Calculated properties

Compound & Space group & System & Functional & Remark & Result & experiment \\
\hline
MoTaCN & P31m & - & PET-OMat-S (machine-learned potential) & - & volume per atom 11.4 A^3/atom & - \\
InAlPSb & P-4m2 & - & DFT-r2SCAN & - & mh* (harmonic average over directions) 0.169 m_e; VRH shear modulus G 32.98 GPa; Young's modulus (Voigt–Reuss–Hill average) 83.95 GPa; elastic tensor component C11 113.5 GPa; elastic tensor component C12 25.59 GPa & - \\
FrAu2CuSe2 & C2/m & +2% strain applied along the [010] axis & DFT-HSE06 & - & computed band-gap energy 2.16 eV & - \\
MgZnSe2 & R-3m & -3.6% biaxial strain in the (10-10) plane & ωB97X & - & computed Eg (direct) 5.842 eV & - \\
MoW3O8 & Pm-3m & - & DFT-PBEsol & - & volume per atom 9.9 A^3/atom & - \\
Co2GaBiO6 & R3 & - & DFT-r2SCAN & not the ground state & softest optical mode frequency at q = 0 (negative if unstable) 130.3 1/cm & - \\
ZrGeO4 & Cmmm & (001) biaxial strain, ε = +1.5% & SG4 & - & volume per atom 11.3 A^3/atom & unstrained ZrGeO4 (I41/a): volume = 10.41 Å³/atom (diffraction) \\
LiNbO3-type ZnSnO3 & R3c & (11-20) biaxial strain, ε = +3% & BLYP & - & volume per atom 12.6 A^3/atom & - \\
MgScIrPt & P4mm & - & DFT-HSE06 & - & computed band-gap energy 0.00 eV & - \\
AgAl3 & Pmmn & - & DFT-HSE06 & - & electronic density of states near the Fermi level (within about 0.2 eV) 0.254 states/eV per atom & - \\
LaYPdGa & Amm2 & - & MACE-MPA-0 (machine-learned potential) & doubtful: it relaxed to a cell whose proportions differ from the given one's by over 8% & VRH shear modulus G 16.46 GPa; Young's modulus (Voigt–Reuss–Hill average) 44.87 GPa; ν (Hill average) 0.363; speed of sound (longitudinal, polycrystalline) 3.383 km s⁻¹; isotropic aggregate VS 1.569 km s⁻¹; Debye temperature from elastic constants 179.7 K & - \\
KIrSe2 & P-3m1 & - & DFT-PBEsol & - & elastic tensor component C13 34.01 GPa; elastic tensor component C33 84.62 GPa; elastic tensor component C44 27.57 GPa; ν (Hill average) 0.269; speed of sound (longitudinal, polycrystalline) 3.912 km s⁻¹; isotropic aggregate VS 2.199 km s⁻¹ & - \\
YScAuAg & F-43m & - & PET-OMat-S (machine-learned potential) & - & formation energy from the elements -0.57 eV/atom & - \\
CrRu2 & I4/mmm & - & DFT-PBEsol & - & B0 315 GPa & - \\
Heusler MnCo2Ge & - & (001) biaxial strain, ε = -1.5% & PBEsol+DMFT & - & highest long-lived on-site d-electron moment in the paramagnetic (PM) phase 3.363 μB; maximum equal-time d-shell moment 3.550 μB & - \\
W3VC2Si2 & P3m1 & - & DFT-HSE06 & - & computed band-gap energy 0.00 eV & - \\
Sc2HfN3 & P-3m1 & - & DFT-r2SCAN & - & length of lattice vector a 3.185 Å; unit-cell edge length c 7.808 Å; ρ 7.514 g/cm3; average nearest-neighbor distance 2.236 Å & - \\
Al2S2Se & Imm2 & - & DFT-r2SCAN & - & electron effective mass 0.40 m_e & - \\
LuPb & Cmcm & - & DFT-r2SCAN & - & softest optical mode frequency at q = 0 (negative if unstable) 30.85 1/cm & - \\
Sr2LuFeO6 & Fm-3m & - & DFT-HSE06 & not the ground state & magnetic moment 0.30 μB per atom & - \\
RhPd3Zn4 & P4/mmm & - & PET-OMat-S (machine-learned potential) & - & softest optical mode frequency at q = 0 (negative if unstable) 75.81 1/cm & - \\
Hf2Pd3Ag & P4mm & -0.5% strain applied along the [001] axis & DFT-r2SCAN & - & computed band-gap energy 0.00 eV & - \\
NiSnF6 & R-3 & -1% strain applied along the [0001] axis & r2SCAN-L & - & computed band-gap energy 2.53 eV & - \\
LuIrSi3 & I4mm & - & DFT-HSE06 & - & formation energy from the elements -0.80 eV/atom & - \\